At the WC level, Ta substituting for Ti in Ruddlesden-Popper Sr2TiO4 (I4/mmm) (1 in 9) (remark: doubtful: it includes the strain energy of another functional's geometry) shows a substitution energy of 0.8 eV. According to optB88-vdW, the (010) surface of TiMoAl2 (Imm2) (8.4 Å film) (remark: doubtful: it includes the strain energy of another functional's geometry) has a surface energy of 1.9 J/m². At the hybrid DFT (HSE06) level, MgAg2SnTe2Se2 (#42) shows a density of 5.253 g/cm³, a mean distance to the nearest neighbour of 2.650 Å, a lattice constant a of 8.627 Å, a lattice constant b of 8.888 Å, a lattice constant c of 12.73 Å and a mean distance from Te to its 4 nearest neighbours of 2.785 Å. At the DFT-PBEsol level, the (11-20) surface of Co3Pd2Ni3 (R3m) (3.8 Å film) shows a work function of 4.7 eV. At the hybrid DFT (HSE06) level, zinc substituting for vanadium (Zn_{V}) in kagome-staircase nickel orthovanadate (on 1 of 4 sublattice sites) shows a theoretical widest gap near the Fermi level of 0.768 eV, a theoretical gap between filled and empty levels of 0.768 eV, a net spin moment of the cell of 9 μB and a largest spin moment on one atom of 1.683 μB. In experiments on undoped Ni3V2O8 (Kagome staircase, Cmce), the band gap is 2.29 eV (single crystal, 300 K, optical absorption). According to DFT (r2SCAN), HfIrNi (P21/m) has a volume of 16 Å³ per atom. At the r2SCAN+D3(BJ) level, Ta2Se (#129) shows a density of states within about 0.4 eV of the Fermi level of 0.561 states/eV per atom. At the SevenNet-l3i5 (machine-learned potential) level, the (100) surface of Zr2Co2Au (P4/mbm) (10.3 Å film) shows a surface energy of 1.7 J/m². At the MS-PBEl level, B2 ruthenium aluminide shows a density of states within about 0.4 eV of the Fermi level of 0.753 states/eV per atom. At the DFT (r2SCAN) level, chlorine substituting for oxygen (ClO) in fluorite plutonium dioxide (on 1 of 16 sublattice sites) (remark: doubtful) shows a density of states within about 0.4 eV of the Fermi level of 0.630 states/eV per atom and a spin polarisation near the Fermi level of 100 %. At the optPBE-vdW level, the neutral palladium vacancy (VPd) in Y2Pd2Ga (#127) (30-atom supercell) shows a density of states within about 0.4 eV of the Fermi level of 0.627 states/eV per atom. At the hybrid DFT (HSE06) level, hafnium substituting for titanium (HfTi) in TiCr2 (#227) (on 1 of 8 sublattice sites) shows a substitution energy of 0.3 eV. At the r2SCAN-L level, niobium substituting for molybdenum (NbMo) (site 1 of 2) in WTiMo2S8 (#156) (on 1 of 6 sublattice sites) shows a density of states within about 0.4 eV of the Fermi level of 0.233 states/eV per atom. At the MACE-MPA-0 (machine-learned potential) level, the (110) facet of TlAuI6 (#12) (12.9 Å thick) shows a surface energy of 0.0 J/m². According to PBEsol+DMFT, the (100) facet of Mn3Ga2Al (#65) (5.7 Å thick) has a largest lasting moment of a d shell in the paramagnet of 3.482 μB and a largest instantaneous moment of a d shell of 3.630 μB. At the DFT (r2SCAN) level, the (001) facet of HfZr2 (#63) (10.1 Å thick) shows a density of states within about 0.2 eV of the Fermi level of 1.349 states/eV per atom.